First-principles data

We ran WC on Mn6O (space group P-31m, #162) and found that its calculated electronic band gap is 0.0 eV.
We ran LDA on Ca6CoNiTi2O12 (space group R32, #155) and found that its maximum atom-resolved spin moment is 2.441 Bohr magnetons.
When Ag2Mn2Ge2O7 (space group Ama2, #40) is calculated with r²SCAN, the maximum atom-resolved spin moment is 4.470 Bohr magnetons.
We ran GGA-PBE on Ge2CO6 (space group C222, #21) and found that its me* is 0.48 m_e.
We ran LDA on Ge2OF2 (space group C2/m) (-0.5% biaxial strain in the (001) plane) and found that its calculated lowest direct bandgap is 3.221 eV.
When hcp nickel (space group P6_3/mmc, #194) (under biaxial strain of +1.5% in the (0001) plane) is calculated with GGA-PBE, the density of states within about 0.2 eV of the Fermi energy is 2.040 states/eV per atom, the spin polarisation near the Fermi level is -83.70 % and the maximum atom-resolved spin moment is 0.696 Bohr magnetons. When unstrained Ni (Fm-3m) is measured, the ordered moment is 0.62 μB (for Ni, neutron scattering).
When ZrHfO4 (space group P2_1/m, #11) is calculated with GGA-PBEsol, the formation enthalpy is -3.6 eV atom⁻¹.
When Si2SeCTe5 (space group P3m1) is calculated with rev-vdW-DF2, the atomic volume is 25 Å³ per atom.
When tetrataenite (FeNi) (under biaxial strain of -2% in the (001) plane) is calculated with PW91, the calculated electronic band gap is 0.0 eV.
When Zr2CSn MAX phase (space group P63/mmc) (-0.75% biaxial strain in the (0001) plane) is calculated with revTPSS, the calculated electronic band gap is 0.0 eV.
When ruthenium metal (under biaxial strain of -3.6% in the (11-20) plane) is calculated with EAM (force field), the frequency of the lowest Γ-point optical mode (negative values denote imaginary frequencies) is 91.80 cm^-1.
We ran GGA-PBE on AgCuAl2 (space group P2/m, #10) (under biaxial strain of +1.2% in the (001) plane) and found that its distance from Cu to its farthest first-shell neighbor is 2.934 angstrom and its εzz (z normal to the (001) plane) is -1.440 %.
When hcp Mg (space group P63/mmc) is calculated with PBE+D3, the calculated electronic band gap is 0.0 eV. Experimentally, it has a band gap of 0 eV (hex, a metal, no gap).
We ran rev-vdW-DF2 on lead zirconium oxide (space group P4mm, #99) (same cell size and shape as PbTiO3) and found that its frequency of the lowest Γ-point optical mode (negative values denote imaginary frequencies) is 67.08 cm^-1.
When ZnHgSTe (space group Pmm2, #25) is calculated with LDA, the atomic volume is 25 Å³ per atom.
We ran GGA-PBEsol on LiReSbBi (space group I4/mmm, #139) and found that its a-axis length is 4.057 angstrom, its unit cell dimension c is 20.75 angstrom, its ρ_calc is 10.19 g/cm^3 and its ⟨dNN⟩ is 2.860 angstrom.